We ran PBEsol on MgZn5Se3Te3 in P3m1 and found that its volume is 25.8 Å³ per atom.
We ran PW91 on Pb2SnTiO6 in Amm2 and found that its volume is 14.8 Å³ per atom.
As measured, unstrained SnS2 (CdI2 type, P-3m1) has a = 3.639, c = 5.884 Å. As measured, unstrained SnS2 (P-3m1) has a density of 4.5 g/cm³ (288 to 298 K). When 2H-SnS2 in P-3m1 (-1% uniaxial strain along [1-100]) is calculated with PBE+D3(BJ), the lattice constant a is 3.642 Å, the lattice constant c is 5.819 Å, the density is 4.514 g/cm³, the mean distance to the nearest neighbour is 2.570 Å, the shortest distance from S to its first shell of neighbours is 2.570 Å and the longest distance from S to its first shell of neighbours is 2.583 Å.
We ran LDA (VWN) on Ni5Ge3 in C2/c (at p = 20 GPa) and found that its density of states within about 0.4 eV of the Fermi level is 0.485 states/eV per atom.
When clausthalite (lead selenide) (biaxially strained by -0.8% in the (001) plane) is calculated with GFN1-xTB (tight binding), the energy relative to the unstrained cell is 3.031 meV/atom and the mean in-plane stress, positive in tension is -2.378 GPa.
We ran BLYP on Ti7V in P-6m2 and found that its density of states within about 0.2 eV of the Fermi level is 1.352 states/eV per atom.
We ran PBEsol on YCu in Pm-3m (at p = 3 GPa) and found that its density of states within about 0.2 eV of the Fermi level is 0.572 states/eV per atom, its mean Fermi velocity is 5.939 10⁵ m/s, its Drude plasma energy (mean over directions) is 5.351 eV and its resistivity times mean free path, ρλ (mean over directions) is 10.82 10⁻¹⁶ Ω m².
When sinoite (disilicon dinitride oxide) (-1% [001] uniaxial strain) is calculated with PBEsol, the longest distance from N to its first shell of neighbours is 1.732 Å and the mean transverse strain is 0.121 %.
When Mo2S2SeTe in P3m1 is calculated with vdW-DF, the formation energy is -0.62 eV per atom.
When α-cesium lead bromide is calculated with PW91, the calculated band gap is 1.72 eV.
We ran PET-OMAD-S (machine-learned potential) on Zn3MoN4 in Pmc2_1 and found that its formation energy is -0.17 eV per atom.
We ran RPBE on cubic Rb3Bi in Fm-3m and found that its volume is 51.1 Å³ per atom.
When a two-dimensional (2D) nanosheet of boron antimonide (BSb) (both in-plane lattice constants changed by +2%) is calculated with PBE, the lowest optical phonon at the zone centre (negative if imaginary) is 91.72 cm⁻¹.
We ran PBE on InAlB2N4 in Pm and found that its lowest optical phonon at the zone centre (negative if imaginary) is 87.12 cm⁻¹.
We ran PBEsol on Mg2SnSiN4 in I-4 and found that its bulk modulus is 152 GPa.
When Ba2BiTaO6 in Pmm2 (uniaxial ε_[001] = +3%, ε_⊥ = 0) is calculated with GLLB-SC (remark: doubtful: the k-points may have missed a band edge, or a crossing of bands), the mean electron effective mass is 1.27 electron masses.
Experimentally, unstrained Al2O3 (C2/m) has a volume of 9.37 Å³/atom (diffraction). When theta-alumina (+0.8% [010] uniaxial strain) is calculated with PET-OMat-S (machine-learned potential), the volume is 9.7 Å³ per atom.
When SnVS2Se2 in P-6m2 is calculated with PBE+D3(BJ), the density is 5.301 g/cm³, the mean distance to the nearest neighbour is 2.554 Å, the lattice constant a is 3.463 Å, the lattice constant c is 11.81 Å and the mean distance from the Sn site to its 6 nearest neighbours is 2.583 Å.
We ran PBE on Hf3Sn3N8 in R-3m (remark: doubtful: the gap is so narrow that the bands may be inverted) and found that its hole mass (harmonic mean over directions) is 0.348 m_e.
We ran PBEsol on Ag3Cu5O4 in Cm (-0.8% [001] uniaxial strain) and found that its longest distance from O to its first shell of neighbours is 1.839 Å and its mean transverse strain is 0.416 %.
When CdHgSSe in P3m1 is calculated with r2SCAN, the volume is 27.5 Å³ per atom.
When AuPbO2 in P6_3/mmc is calculated with TPSS, the calculated band gap is 0.00 eV.
We ran PBE0@PBE on K4SrSe2F2 in P4/mmm and found that its calculated band gap is 2.84 eV.
When Rb2Ge2Br3I3 in Cm is calculated with HSE06@PBE, the calculated band gap is 0.79 eV.
We ran MACE-MPA-0 (machine-learned potential) on CdCuO2 in P4/mmm and found that its lowest optical phonon at the zone centre (negative if imaginary) is -141.8 cm⁻¹.
We ran PW91 on In5BN4P2 in P3m1 (remark: doubtful: it includes the strain energy of another functional's geometry) and found that its formation energy is 0.08 eV per atom.
We ran PBE on Nb2CN in C2/m and found that its density of states within about 0.4 eV of the Fermi level is 0.377 states/eV per atom.
We ran PBE+D3(BJ) on NbSSe in R3m and found that its formation energy is -1.01 eV per atom.
Experimentally, AlN (F-43m) has a = 4.38 Å (zincblende). Experimentally, AlN (wurtzite, P63mc) has a density of 3230 kg/m³ (300 K). We ran PBE on AlN in F-43m and found that its lattice constant a is 4.401 Å, its density is 3.194 g/cm³, its mean distance to the nearest neighbour is 1.906 Å and its shortest distance from Al to another atom is 1.906 Å.
We ran EAM (force field) on TiPt3Al2 in P-3m1 and found that its elastic constant C11 is 171.5 GPa, its elastic constant C12 is 114.5 GPa, its elastic constant C13 is 90.82 GPa, its elastic constant C33 is 200.1 GPa and its elastic constant C44 is 5.40 GPa.
When PbSc2B2O7 in R32 (-1% uniaxial strain along [0001]) is calculated with r2SCAN, the lattice constant a is 5.191 Å, the lattice constant c is 25.89 Å, the density is 3.551 g/cm³, the mean distance to the nearest neighbour is 1.606 Å, the shortest distance from Pb to its first shell of neighbours is 2.587 Å and the longest distance from Pb to its first shell of neighbours is 2.587 Å.
We ran PBE on YCuCoP2 in I-4m2 (-4.5% [001] uniaxial strain) and found that its density of states within about 0.2 eV of the Fermi level is 0.361 states/eV per atom, its energy relative to the unstrained cell is 15.11 meV/atom and its uniaxial stress, positive in tension is -7.447 GPa.